Simulation summary

PET-MAD-S 1.6 (machine-learned potential) run on Mg2AsBr in R3m, rhombohedral finished: bulk modulus = 30 GPa
PET-OMat-S (machine-learned potential) run on Ru2PdNi2Si10 in R3m finished: bulk modulus = 145 GPa
PET-OMat-S+D3(BJ) (machine-learned potential) run on S in P3121, trigonal finished: bulk modulus = 15 GPa [experiment: S (orthorhombic, Fddd): bulk modulus 7.7 GPa]
PBEsol run on antiperovskite GaCo3N finished: bulk modulus = 242 GPa
MACE-MPA-0 (machine-learned potential) run on SnCo2Li in Fm-3m, cubic, fixed LiPd2Sn cell finished: bulk modulus = 42 GPa
PET-MAD-S 1.6 (machine-learned potential) run on SrZnF4 in Cmc21 finished: bulk modulus = 72 GPa
PET-MAD-S 1.6 (machine-learned potential) run on Sc2BiF9 in Cmmm, orthorhombic finished: bulk modulus = 81 GPa
LDA run on HfCaO2S in P4/mmm, tetragonal, at a pressure of 3 GPa finished: bulk modulus = 156 GPa
PBE run on Ag2Li in Fd-3m, cubic finished: bulk modulus = 54 GPa
r2SCAN run on Sn3Hf3N8 in P-6, hexagonal finished: bulk modulus = 128 GPa
PBEsol run on Al2YScN4 in P-42m, tetragonal finished: bulk modulus = 157 GPa
PET-OMat-S (machine-learned potential) run on Cd2HgS2Se in Imm2 finished: bulk modulus = 49 GPa
PET-OMat-S (machine-learned potential) run on ordered CdS0.5Te0.5 in R3m, rhombohedral finished: bulk modulus = 41 GPa
r2SCAN+rVV10 run on NbTaAl2Ba4O12 in I4/mmm, tetragonal finished: bulk modulus = 177 GPa
MACE-MPA-0 (machine-learned potential) run on Pb3Ca in Pm-3m, cubic finished: bulk modulus = 36 GPa
SevenNet-l3i5 (machine-learned potential) run on NbZr2HfO8 in Amm2, orthorhombic finished: bulk modulus = 162 GPa
SevenNet-0 (machine-learned potential) run on fcc Co finished: bulk modulus = 123 GPa [experiment: bulk modulus 187 GPa (fcc)]
PET-OMat-S (machine-learned potential) run on Ga2Al2N3P in P3m1 finished: bulk modulus = 137 GPa
EAM (force field) run on NiAg9 in P-6m2 finished: bulk modulus = 108 GPa
MACE-MPA-0 (machine-learned potential) run on Nb2TaC3 in P-3m1, trigonal finished: bulk modulus = 349 GPa
SevenNet-l3i5 (machine-learned potential) run on CaSnHf2O6 in Amm2 finished: bulk modulus = 111 GPa
GFN1-xTB (tight binding) run on Ge in Cmcm, orthorhombic finished: bulk modulus = 61 GPa [experiment: Ge (diamond cubic, Fd-3m): bulk modulus 77 GPa]
PET-OMat-S (machine-learned potential) run on VHf3N4 in Imm2, orthorhombic finished: bulk modulus = 262 GPa
PBE run on BiKTe2 in R-3m, rhombohedral finished: bulk modulus = 25 GPa
PBEsol run on SnPb2Se3 in P-3m1, trigonal finished: bulk modulus = 55 GPa
EAM (force field) run on Co2Fe3 in Fmmm, orthorhombic finished: bulk modulus = 181 GPa
LDA run on SnPbCs2I6 in P4/m, tetragonal finished: bulk modulus = 21 GPa
CHGNet 0.3.0 (machine-learned potential) run on CaCu5 in P6/mmm finished: bulk modulus = 86 GPa
PBEsol run on InLi3 in Fm-3m, cubic finished: bulk modulus = 27 GPa
r2SCAN run on YAg in Pm-3m finished: bulk modulus = 72 GPa [experiment: bulk modulus 70.1 GPa (single crystal, from measured single-crystal elastic constants)]
PBE+D3(BJ) run on InTe in P-6m2, hexagonal finished: bulk modulus = 23 GPa [experiment: InTe (I4/mcm): bulk modulus 28.7 GPa (high-pressure diffraction)]
PBEsol run on Li2TaNbO6 in R-3 finished: bulk modulus = 149 GPa